- Ti3Cu3Sb4 (P21/c): r²SCAN+rVV10 volume 19 Å³/atom
- Co4Rh3Pt (Fmm2): DFT-r2SCAN volume 13 Å³/atom
- SmCoSi (P4/nmm): DFT-r2SCAN volume 18 Å³/atom
- In5BiSe (P21/m): r²SCAN+rVV10 volume 28 Å³/atom
- GaSnO2 (R-3m): DFT-r2SCAN volume 13 Å³/atom
- MgMn4Ge3 (Ama2): DFT-r2SCAN volume 15 Å³/atom
- Ca3Co2O5 (Pmn21): r²SCAN+U volume 13 Å³/atom
- A-site-ordered perovskite SmCu3Fe4O12: r²SCAN+U volume 10 Å³/atom; vs observed: volume = 10.03 Å³/atom (100 K, diffraction)
- WSbO5 (P1): r²SCAN+rVV10 volume 13 Å³/atom
- MgFeCu2 (I-4m2): DFT-r2SCAN volume 13 Å³/atom
- GaC (P21/c): r²SCAN+rVV10 volume 15 Å³/atom
- Cu3InAlBi3 (P-1): r²SCAN+rVV10 volume 23 Å³/atom
- ZrCo2Rh5 (P4/mmm): DFT-r2SCAN volume 14 Å³/atom
- Sc2Pd3PtGa2 (Pn-3m): DFT-r2SCAN volume 16 Å³/atom
- AlTiN (R3m): DFT-r2SCAN volume 12 Å³/atom
- La4AsO2 (P3m1): r²SCAN+rVV10 volume 28 Å³/atom
- Cu8Cr4Ge7O24 (P2/m): r²SCAN+U volume 10 Å³/atom
- AlTiTaN4 (Cmc21): DFT-r2SCAN volume 10 Å³/atom
- SrCuMn2O5 (P2/c): r²SCAN+U volume 12 Å³/atom
- GeW2O7 (C2): r²SCAN+U+rVV10 volume 12 Å³/atom
- NaCuHfS3 (Cmcm): DFT-r2SCAN volume 19 Å³/atom
- HfWSi (Pnma): DFT-r2SCAN volume 16 Å³/atom
- PdTaO3(BO3) (P-3): DFT-r2SCAN volume 11 Å³/atom
- KLaAg6Sc3TaO12 (P312): DFT-r2SCAN volume 15 Å³/atom